Calculated properties

Mg3Hg (I4/mmm); r2SCAN; volume: 21.0 Å^3/atom [measured: Mg3Hg (R32): volume = 21.68 Å³/atom (diffraction)]
ThAgSnH (P3m1); r2SCAN+rVV10; volume: 19.5 Å^3/atom